When Pd5Co3 [P4/mmm, tetragonal] is calculated with r2SCAN meta-GGA, the magnetic moment per atom is 0.98 μB/atom. When InScLa2O [P4/mmm, tetragonal] is calculated with r2SCAN meta-GGA, the magnetic moment per atom is 0.12 μB/atom. When Sn3Yb5 [I4/mcm, tetragonal] is calculated with r2SCAN meta-GGA, the magnetic moment per atom is 0.02 μB/atom. We ran r2SCAN meta-GGA on SnAl2Sc8 [C2/m, monoclinic] and found that its magnetic moment per atom is 0.00 μB/atom. When Sc4Y2Si3O2 [I4/mmm, tetragonal] is calculated with r2SCAN meta-GGA, the magnetic moment per atom is 0.07 μB/atom. We ran r2SCAN meta-GGA on Ti6ZrGe4 [R-3m, rhombohedral] and found that its magnetic moment per atom is 0.31 μB/atom. When VTa2Se2S4 [Cm, monoclinic] is calculated with r²SCAN+rVV10, the magnetic moment per atom is 0.00 μB/atom. We ran r2SCAN meta-GGA on MnHf [Pm-3m, cubic] and found that its magnetic moment per atom is 1.19 μB/atom. When CaBi2InO6 [R3] is calculated with r2SCAN meta-GGA, the magnetic moment per atom is 0.10 μB/atom. When VFr2Cl6 [I4/mmm, tetragonal] is calculated with r²SCAN+U+rVV10, the magnetic moment per atom is 0.11 μB/atom. We ran r2SCAN meta-GGA on Li2AgC2O6 [P-1, triclinic] and found that its magnetic moment per atom is 0.00 μB/atom. When Sr4Sb2N [I4/mmm, tetragonal] is calculated with r²SCAN+rVV10, the magnetic moment per atom is 0.05 μB/atom. When ZnPt9Cr2 [P4/mmm, tetragonal] is calculated with r2SCAN meta-GGA, the magnetic moment per atom is 0.00 μB/atom. When CrAgRb2Cl6 [P-3m1, trigonal] is calculated with r²SCAN+U+rVV10, the magnetic moment per atom is 0.00 μB/atom. When K3Ce2PuSe6 [C2/m] is calculated with r²SCAN+rVV10, the magnetic moment per atom is 0.58 μB/atom. When NiTl2F4 [I4/mmm, tetragonal] is calculated with r²SCAN+U, the magnetic moment per atom is 0.00 μB/atom. We ran r²SCAN+U on MnAg2TeO6 [R3, rhombohedral] and found that its magnetic moment per atom is 0.30 μB/atom. We ran r2SCAN meta-GGA on NpO2(SO4) [P21/c] and found that its magnetic moment per atom is 0.12 μB/atom. When Sn3AuNb12 [Pmmm, orthorhombic] is calculated with r2SCAN meta-GGA, the magnetic moment per atom is 0.03 μB/atom. When FeRaCl4 [I4122, tetragonal] is calculated with r²SCAN+U+rVV10, the magnetic moment per atom is 0.00 μB/atom. When CdGdRbS3 [Cmcm, orthorhombic] is calculated with r²SCAN+rVV10, the magnetic moment per atom is 0.00 μB/atom. When Mn2K3I2Cl5 [I4/mmm, tetragonal] is calculated with r²SCAN+U+rVV10, the magnetic moment per atom is 0.00 μB/atom. When FeTlBr4 [I41/amd, tetragonal] is calculated with r²SCAN+U+rVV10, the magnetic moment per atom is 0.00 μB/atom. We ran r2SCAN meta-GGA on FeNi3S4 [P-43m, cubic] and found that its magnetic moment per atom is 0.02 μB/atom. When NiFe2(PO4)2 [P21] is calculated with r²SCAN+U, the magnetic moment per atom is 0.00 μB/atom. We ran r²SCAN+U on VMgAc2O6 [R-3, rhombohedral] and found that its magnetic moment per atom is 0.10 μB/atom. Experiment gives Co0.25Pt0.75 (Pm-3m) a saturation moment per atom of 0.61 μB. When Pt3Co [Pmm2, orthorhombic] is calculated with r2SCAN meta-GGA, the magnetic moment per atom is 0.80 μB/atom. When PtPdFe4 [F-43m, cubic] is calculated with r2SCAN meta-GGA, the magnetic moment per atom is 2.00 μB/atom. We ran r2SCAN meta-GGA on RhO [P42/mmc] and found that its magnetic moment per atom is 0.08 μB/atom. We ran r2SCAN meta-GGA on AlCo3 [Pmmn, orthorhombic] and found that its magnetic moment per atom is 1.17 μB/atom. When CrBaRbH6 [F-43m, cubic] is calculated with r2SCAN meta-GGA, the magnetic moment per atom is 0.00 μB/atom. When Eu2Sn [P63/mmc] is calculated with r2SCAN meta-GGA, the magnetic moment per atom is 4.68 μB/atom.